Simulation summary

Within r2SCAN + SOC, WTe$_{3}$O$_{12}$ (space group P2, #3) is found to have a VB spin splitting of 0.00 meV, a CB spin splitting of 0.00 meV and a spin-splitting strength α in the conduction band of 0.09 eV Å.

CaAg4Zn (space group Pmma) was studied in DFT (r2SCAN), where its avg. Bader charge (Ca) equals 1.42 e, its avg. Bader charge (Ag) equals -0.38 e and its avg. Bader charge (Zn) equals 0.12 e.

Within DFT (r2SCAN), BaMoFeP2 (space group I-4m2) is found to have a ρλ along the worst axis of 115 ×10⁻¹⁶ Ω m² and a charge-current spin polarization P$_{j}$ of -11 %.

K$_{2}$BaRhO$_{4}$ (space group I-4m2, #119) was studied in r2SCAN shifted to the HSE06 gap, where its calculated onset–gap separation (E$_{onset}$ − E$_{gap}$) equals 0.14 eV, its photon energy hν at the 10 per micron onset of direct absorption equals 2.94 eV, its direct optical absorption coefficient α at λ = 589 nm equals 0.00 per μm and its ideal solar cell efficiency for a 0.5 μm thick absorber with direct absorption only equals 9.3 %.

Within DFT (r2SCAN), Pb2GdAl3O8 (space group Pn-3m) is found to have a volume per atom of 15.2 Å3/atom. In experiments on it, the volume is 15.04 Å³/atom (diffraction).

Ca$_{3}$Pd (space group Pnma, #62) was studied in DFT (r2SCAN), where its CIE 1976 lightness equals 86, its CIELAB a* equals -3, its CIELAB b* (+ yellow, − blue) equals 14 and its chroma (C*$_{ab}$) equals 14.

Pd$_{2}$InS$_{3}$ (space group P-3m1, #164) was studied in DFT (r2SCAN), where its absorption cross section per unit volume of a small sphere in water from 400 to 700 nm equals 14 μm²/μm³ and its absorption cross section per unit volume of a small sphere in water from 700 to 1350 nm equals 8.7 μm²/μm³.

Within r2SCAN+U+rVV10 shifted to the HSE06 gap, MnAl$_{2}$I$_{8}$ (space group C2/m, #12) is found to have a photon energy hν at the 1 per micron onset of direct absorption of 3.86 eV, a calculated onset–gap separation (E$_{onset}$ − E$_{gap}$) of 0.24 eV, a photon energy hν at the 10 per micron onset of direct absorption of 4.45 eV, a direct optical absorption coefficient α at λ = 589 nm of 0.00 per μm and an ideal solar cell efficiency for a 0.5 μm thick absorber with direct absorption only of 0.2 %.

Mg$_{15}$In$_{4}$Sn (space group P4/mmm, #123) was studied in DFT (r2SCAN), where its avg. Bader charge (Mg) equals 1.14 e, its avg. Bader charge (In) equals -3.42 e and its avg. Bader charge (Sn) equals -3.48 e.

Within DFT (r2SCAN), BiCo$_{2}$GaS$_{6}$ (space group P2$_{1}$/m, #11) is found to have an EFG tensor eigenvalue V$_{zz}$ for Bi of 36.3 ×10²¹ V/m², a Bi quadrupolar asymmetry parameter η$_{Q}$ of 1, an unsigned quadrupole coupling constant (QCC) of Bi of 371 MHz, a highest NQR transition frequency for Bi of 56.5 MHz, an EFG tensor eigenvalue V$_{zz}$ for Ga of -5.56 ×10²¹ V/m² and a Ga quadrupolar asymmetry parameter η$_{Q}$ of 0.64.

Ca$_{2}$Pt$_{3}$Ge (space group R-3m, #166) was studied in DFT (r2SCAN), where its absorption cross section per unit volume of a small sphere in water from 400 to 700 nm equals 22 μm²/μm³ and its absorption cross section per unit volume of a small sphere in water from 700 to 1350 nm equals 4.8 μm²/μm³.

Within DFT (r2SCAN), NaLiBaGeS4 (space group I-4) is found to have a nearest-neighbour Ge–S distance of 2.22 Å, a nearest-neighbour Li–S distance of 2.47 Å, a nearest-neighbour Na–S distance of 2.76 Å and a nearest-neighbour Ba–S distance of 3.28 Å.

Within DFT (r2SCAN), Ca$_{2}$Au$_{3}$Ga$_{4}$Sb (space group P-4m2, #115) is found to have an electronic density of states at the Fermi level N(E$_{F}$) of 0.31 per eV per atom.

Mg$_{2}$Rh$_{3}$ (space group C2/m, #12) was studied in DFT (r2SCAN), where its avg. Bader charge (Mg) equals 1.54 e and its avg. Bader charge (Rh) equals -1.03 e.

Ti$_{5}$Co$_{6}$Ga (space group Immm, #71) was studied in DFT (r2SCAN), where its bulk modulus equals 167 GPa.

Y$_{6}$Zn$_{5}$Ge (space group Cmmm, #65) was studied in DFT (r2SCAN), where its number of electrons in occupied 4d states per Y atom equals 2.4, its centre of gravity of the occupied Y 4d states with respect to the Fermi energy equals -1.83 eV, its number of electrons in occupied 3d states per Zn atom equals 9.9, its centre of gravity of the occupied Zn 3d states with respect to the Fermi energy equals -7.23 eV, its number of electrons in occupied 4s states per Ge atom equals 1.4 and its centre of gravity of the occupied Ge 4s states with respect to the Fermi energy equals -8.63 eV.

Y$_{6}$Bi$_{2}$SbSe$_{3}$ (space group C2/m, #12) was studied in r2SCAN+rVV10, where its absorption cross section per unit volume of a small sphere in water from 400 to 700 nm equals 13 μm²/μm³ and its absorption cross section per unit volume of a small sphere in water from 700 to 1350 nm equals 14 μm²/μm³.

Within hybrid DFT (HSE06), silver chromium diselenide (space group R3m, #160) is found to have a calculated minimum direct band gap of 1.46 eV. Measurements on AgCrSe2 (R3m) find a smallest direct gap of 0.84 eV (film, 100 nm, optical absorption edge).

Li$_{2}$NpSbTe$_{4}$ (space group P2/m, #10) was studied in r2SCAN+rVV10, where its E above hull equals 40 meV/atom, its E$_{coh}$ equals 3.50 eV per atom, its ρ equals 6.31 g/cc and its energy of formation including the spin-orbit interaction equals -0.852 eV per atom.

Within DFT (r2SCAN), Ba$_{2}$Sr$_{3}$Ga$_{5}$Sn (space group P-6m2, #187) is found to have a number of electrons in occupied 5p states per Ba atom of 5.9, a centre of gravity of the occupied Ba 5p states with respect to the Fermi energy of -14.32 eV, a number of electrons in occupied 4s states per Ga atom of 1.2, a centre of gravity of the occupied Ga 4s states with respect to the Fermi energy of -5.96 eV, a number of electrons in occupied 4p states per Ga atom of 2.6 and a centre of gravity of the occupied Ga 4p states with respect to the Fermi energy of -2.44 eV.

Within r2SCAN+rVV10, InSnS$_{2}$Br (space group P2$_{1}$/m, #11) is found to have an electron effective mass of 0.49 m_0.

MgMn2Ga2 (space group P4/mbm) was studied in DFT (r2SCAN), where its Re ε$_{r}$ at 633 nm wavelength equals -10 and its ε″(633 nm) equals 24.

FeRh$_{2}$Cu (space group Fm-3m, #225) was studied in DFT (r2SCAN), where its single-crystal elastic constant C11 equals 253 GPa, its single-crystal elastic constant C12 equals 191 GPa and its single-crystal elastic constant C44 equals 132 GPa.

Within DFT (r2SCAN), Cu$_{14}$AuAl (space group Amm2, #38) is found to have a number of electrons in occupied 3d states per Cu atom of 9.8, a centre of gravity of the occupied Cu 3d states with respect to the Fermi energy of -3.03 eV, a number of electrons in occupied 5d states per Au atom of 9.7, a centre of gravity of the occupied Au 5d states with respect to the Fermi energy of -5.90 eV, a number of electrons in occupied 3p states per Al atom of 2.8 and a centre of gravity of the occupied Al 3p states with respect to the Fermi energy of -4.37 eV.